First-principles data

[GGA-PBEsol] rock-salt ZrC in Fm-3m, -1.5% biaxial strain in the (001) plane: lowest optical phonon at the zone centre (negative if imaginary) = 414.1 cm⁻¹, resistivity from phonons at 300 K (in the basal plane) = 13.48 μΩ cm, resistivity from phonons at 300 K (along c) = 15.80 μΩ cm, electron-phonon coupling constant λ = 0.164, electrons' mean free path at 300 K = 24.69 nm; vs measured: unstrained ZrC (Fm-3m): resistivity = 68 μΩ cm; unstrained ZrC (cubic (A1), Fm-3m): resistivity = 42 μΩ cm
[LDA] NiCoSi2 (nickel cobalt silicide) in P4/mmm: lowest optical phonon at the zone centre (negative if imaginary) = 119.5 cm⁻¹
[HSEsol] berndtite (SnS2) in P-3m1: calculated band gap = 2.01 eV; vs measured: band gap = 2.31 eV
[PET-MAD-S 1.6 (machine-learned potential)] Cu3TaS4 (copper tantalum sulfide) in I-42m: volume = 18.6 Å³/atom
[GGA-PBEsol] NiAs-type SnCu in P63/mmc, +2.4% biaxial strain parallel to (0001), zero out-of-plane strain: phonon-limited resistivity at 300 K = 6.6 μΩ cm
[PET-OMAD-S (machine-learned potential)] ScAu2Mg intermetallic in Fm-3m: longitudinal speed of sound in a polycrystal = 3.772 km/s, transverse speed of sound in a polycrystal = 1.895 km/s, elastic Debye temperature = 241.7 K
[GGA-PBEsol] B2 MgLa, under uniaxial strain of +2% in the [001] direction (remark: doubtful): electron-phonon coupling constant λ = 0.517
[GGA-PBEsol] ordered Mg0.5Zn0.5O in R-3m: energy of formation = -2.08 eV/atom
[PET-MAD-S 1.6 (machine-learned potential)] rock-salt PbSe in Fm-3m, biaxial ε_∥ = -1.5%, (111) plane: volume = 29.3 Å³/atom; vs measured: unstrained PbSe (Fm-3m): volume = 28.67 Å³/atom (298 K, diffraction)
[GGA-PBEsol] zinc-blende Si0.5Ge0.5, P = 0.5 GPa: hole mass (harmonic mean over directions) = 0.147 m_e
[r2SCAN0] fluorite CdF2 in Fm-3m: calculated band gap = 6.42 eV; vs measured: band gap = 8.0 eV (cubic fluorite)
[GGA-PBEsol] CaNiCl3 in Pm-3m (remark: without LO-TO splitting): top optical phonon = 310 cm-1